How well do first-principles methods describe K6U2Mo4O21 (P-1)?

Volume. Calculations give 18.28 Å³/atom with r2SCAN meta-GGA and 17.62 Å³/atom with r²SCAN+rVV10. In the lab it is 18.02 Å³/atom (diffraction).